Calculated properties

Within r2SCAN-L, tetragonal PuSi3 [P4/mmm, #123] is found to have a mean density of states in a window of roughly ±0.4 eV centred on EF of 0.758 states/eV per atom and a maximum local spin moment of 4.544 μ_B.

Within r2SCAN+D3(BJ), monoclinic C12H6N2O2S [P21/c, #14] is found to have an average volume per atom of 10.7 Å^3/atom. In experiments on it, the volume is 10.99 Å³/atom (120 K, diffraction).